Calculated properties

When GaAlNAs (P3m1) is calculated with GGA-PBEsol, the V/N is 16.5 Å^3/atom.
We ran GGA-PBEsol on K₂SbNbO₆ (P4/mmm) (-1.6% biaxial strain in the (001) plane) and found that its a is 3.923 Å, its length of lattice vector c is 7.984 Å, its ρ_calc is 5.255 g/cm³, its average distance from each atom to its closest neighbor is 2.130 Å, its shortest O–neighbor distance in the first coordination shell is 1.961 Å and its longest O–neighbour distance in the first coordination sphere is 2.001 Å.
When ordered ZnS₀.₅Se₀.₅ (P3m1) (-4.5% biaxial strain in the (0001) plane, other dimensions held) is calculated with PBE0, the computed minimum direct band gap is 3.154 eV.
As measured, ZnSe0.5Te0.5 (alloy, F-43m) has a band gap of 2.12 eV. When ordered ZnSe₀.₅Te₀.₅ (P3m1) is calculated with PBEsol0, the computed VBM–CBM gap is 1.60 eV.
When SnSi₅Ge₆ (C2) (+3% uniaxial strain along [010]) is calculated with SevenNet-l3i5 (machine-learned potential), the V/N is 23.2 Å^3/atom.
We ran GGA-PBE on PbCdSSe (Pmm2) and found that its V/N is 27.4 Å^3/atom.
We ran GGA-PBE on CdCoO₂ (Cmmm) and found that its computed VBM–CBM gap is 0.00 eV.
When ferroelectric orthorhombic HfO₂ (+2.4% uniaxial strain along [100], other dimensions held) is calculated with PET-OMat-S (machine-learned potential), the minimum optical phonon frequency ω_min at the Γ point (imaginary modes negative) is 107.1 cm-1.
As measured, unstrained CdTe (F-43m) has a volume of 34.01 Å³/atom (diffraction). When hexagonal CdTe (+1% biaxial strain in the (11-20) plane) is calculated with GGA-PBEsol, the V/N is 34.6 Å^3/atom.
When ZrTa₃Nb₄N₈ (P3m1) is calculated with r²SCAN, the electronic density of states near the Fermi level (within about 0.4 eV) is 0.219 states/eV per atom.
When Sr₃GeSe (P3m1) is calculated with GGA-PBE, the V/N is 36.1 Å^3/atom.
We ran PBE+D3(BJ) on ordered MgSn₀.₅Ge₀.₅O₃ (R3) (+1% biaxial strain in the (11-20) plane) and found that its total energy per atom referenced to zero strain is 1.918 meV atom⁻¹ and its average in-plane stress (tensile positive) is 2.841 GPa.
When Sc3Al5N8 (Pm) is calculated with r²SCAN (remark: without LO-TO splitting), the highest optical phonon frequency at Γ is 783 cm-1.
When Li₂ZnOSe (P4/mmm) (+1.2% uniaxial strain along [100]) is calculated with GGA-PBE, the V/N is 13.0 Å^3/atom.
When ScBi (Fm-3m) (on the lattice of ScSb) is calculated with PET-OMAD-S (machine-learned potential), the shear modulus (VRH average) is 40.28 GPa, the Hill-averaged Young's modulus is 104.0 GPa, the c11 is 201.7 GPa, the c12 is 23.13 GPa, the c44 is 22.09 GPa and the νH is 0.290.
We ran PBEsol+D3 on ordered Ga₀.₄Al₀.₆Sb (Cm) and found that its computed VBM–CBM gap is 0.58 eV.